DFT results

- NaLiSe in R-3m: SCAN0 theoretical band gap E_g 4.73 eV
- MgCdHgZnTe4 in Pm: HSE06 hybrid DFT theoretical band gap E_g 1.53 eV
- LaPd2Ga3 in P6/mmm: DFT (PBEsol) theoretical band gap E_g 0.00 eV
- YAuSTe in R-3m: HISS theoretical band gap E_g 0.82 eV
- AgZnGa6 in P4/mmm, on the lattice of MgZnGa6: HSE06 hybrid DFT theoretical band gap E_g 0.00 eV
- ZrAu3 in I4/mmm: r2SCAN+SOC theoretical band gap E_g 0.00 eV
- Pd3Ag3Sn2 in P-6m2: HSE06 hybrid DFT theoretical band gap E_g 0.00 eV
- In8N5P3 in P3m1: HISS theoretical band gap E_g 0.00 eV
- ZnAlPS in R3m, -1% biaxial strain in the (10-10) plane: DFT (PBEsol) theoretical band gap E_g 1.96 eV
- CdAlSbTe in Cm: r2SCANh theoretical band gap E_g 1.91 eV
- Cu2MgSiSe2Te2 in Fmm2: HSE12+SOC theoretical band gap E_g 1.73 eV
- InGa5As6 in P31m, -1.5% uniaxial strain along [11-20]: HSE06 hybrid DFT theoretical band gap E_g 0.98 eV
- Hf2Sn3S10 in P-3m1, +1.8% shear strain between [11-20] and [0001]: rVV10 theoretical band gap E_g 0.90 eV
- MgZnSn2As4 in I-4: TASK theoretical band gap E_g 1.18 eV
- Ni2S in Cmcm: HSE06 hybrid DFT theoretical band gap E_g 0.00 eV
- C40 CrSi2 in P6222, -3.6% uniaxial strain along [0001]: HSE06 hybrid DFT theoretical band gap E_g 1.19 eV [experiment: unstrained CrSi2 (hexagonal C40, P6222): band gap = 0.4 eV (quoted from earlier experiments)]
- In2GaAl2As5 in I-4m2: optB88-vdW theoretical band gap E_g 0.55 eV
- beta-MoSi2 in P6222: HSE06 hybrid DFT theoretical band gap E_g 0.54 eV
- Ga2Al2N3As in P3m1, +2% biaxial strain in the (0001) plane: optB88-vdW theoretical band gap E_g 0.00 eV
- Al5P4As in Imm2: DFT (PBEsol) theoretical band gap E_g 1.30 eV
- AgAuZnGeSe4 in I-4: HSE06 hybrid DFT theoretical band gap E_g 0.76 eV
- Pb4SSeTe2 in R3m, at 3 GPa: TASK theoretical band gap E_g 1.30 eV
- AgZn2InSe4 in I-42m: rMGGAC theoretical band gap E_g 1.70 eV
- V6CN2 in P-31m, on the lattice of Ta6CN2: HISS+SOC theoretical band gap E_g 0.00 eV
- montroydite (HgO) in Pnma: DFT-LDA theoretical band gap E_g 1.21 eV [experiment: band gap = 1.9 eV (montroydite)]
- AlPO4 in P21: HSE06 hybrid DFT theoretical band gap E_g 7.33 eV [experiment: AlPO4 (phase not stated): optical gap = 8.1 eV]
- HfPt3S8 in P-3m1, +3% biaxial strain in the (0001) plane, other dimensions held: HISS+SOC theoretical band gap E_g 1.50 eV
- Pb2HgSn2S5 in R-3m: vdW-DF3-opt1 theoretical band gap E_g 0.26 eV
- Ga5PAsSb3 in R3m: optB86b-vdW theoretical band gap E_g 0.00 eV
- cubic CsK2Sb, -2% biaxial strain in the (001) plane: DFT-LDA theoretical band gap E_g 0.82 eV [experiment: CsK2Sb (cubic, AlCu2Mn type, Fm-3m): band gap = 1.0 eV (p-type)]
- FeNi5 in P2/m: optB86b-vdW theoretical band gap E_g 0.00 eV
- rhombohedral perovskite KNbO3: GW (G₀W₀@PBE) theoretical band gap E_g 3.67 eV